In the lab, GeIrNb (Pnma) shows a volume of 15.52 Å³/atom (diffraction). RPBE gives GeIrNb in Pnma (compare: structure) a volume in RPBE of 16.09 Å³ per atom and a formation energy in RPBE of -0.508 eV per atom.